Calculated properties

Formula & Space group & System & observed & Functional & Remark & Result \\
\hline
CuRh2Se4 & Fd-3m & (111) surface & - & r2SCAN & - & work function 4.94 eV \\
CuBeSCl & R3m & - & - & r2SCAN & - & magnetization M 0.00 μ_B/atom \\
Al$_{5}$Mo & P6$_{3}$22 & (11$\bar{2}$0) slab & - & r2SCAN & - & E$_{surf}$ 1.54 J/m^2 \\
Mo$_{2}$Fe$_{4}$O$_{9}$ & P$\bar{1}$ & - & - & r2SCAN+U & - & largest site-resolved magnetic moment 3.90 Bohr magnetons; magnetisation μ$_{0M}$ 0.29 T; energetic preference for ferromagnetism over the lowest-lying alternative ordering -251 meV per magnetic atom \\
Al$_{3}$PdFe$_{2}$ & C2/m & - & - & r2SCAN & - & spin-spiral stabilization energy relative to the most stable collinear configuration 0.0 meV per magnetic atom; twist rate of the spin spiral 0 ° per nm; angular deviation δθ from collinearity for the nearest twisted spin pair in the magnetic spiral 0.00 ° \\
Rh$_{2}$PtSe$_{5}$ & P$\bar{1}$ & - & - & r2SCAN+rVV10 & - & density 8.36 g cm⁻³; ΔE vs. competing phases 61 meV atom⁻¹; E$_{coh}$ per atom 4.34 eV atom⁻¹; N(E$_{F}$) 0.42 per eV per atom \\
Au$_{2}$RbCs & I4$_{1}$/acd & - & - & HSE06 & - & calculated bandgap 1.07 eV \\
Co$_{3}$MnMgGe & P6$_{3}$mc & - & - & r2SCAN+rVV10 & - & density 6.94 g cm⁻³; ΔE vs. competing phases 75 meV atom⁻¹; E$_{coh}$ per atom 4.20 eV atom⁻¹; N(E$_{F}$) 0.53 per eV per atom \\
Sb$_{2}$TeS$_{2}$ & P2/c & (100) slab & - & r2SCAN+rVV10 & - & E$_{surf}$ 0.16 J/m^2 \\
TlLiBr$_{4}$ & P2$_{1}$/c & (010) slab & - & r2SCAN+rVV10 & - & E$_{surf}$ 0.14 J/m^2 \\
Cu$_{2}$LaO$_{3}$ & Cmmm & - & - & r2SCAN+U & - & E$_{f}$ -1.83 eV atom⁻¹ \\
Ba2GeTe2Se2 & Pnma & - & Ba2GeTe2Se2 (P21/m): volume = 33.13 Å³/atom (diffraction) & r2SCAN+rVV10 & - & atomic volume 34.2 Å³/atom \\
NiCr2ZrO6 & Pca21 & - & - & r2SCAN+U & - & atomic volume 10.1 Å³/atom \\
VLaO$_{3}$ & Pnma & gap: own, wavelength: 589, thickness: 500 & - & r2SCAN+U with independent particles and r2SCAN+U's gap, at long wavelengths & - & n(0) (IPA) 2.54; long-wavelength birefringence in the independent-particle approximation 0.358 \\
CdTe & R-3 & (41-50) surface & - & r2SCAN+rVV10 & perhaps lowered by a distortion & E$_{surf}$ 0.23 J/m^2 \\
MnFeHfN3 & Pmm2 & - & - & r2SCAN & - & density 8.22 g cm⁻³; ΔE vs. competing phases 77 meV atom⁻¹; E$_{coh}$ per atom 5.65 eV atom⁻¹; N(E$_{F}$) 0.23 per eV per atom \\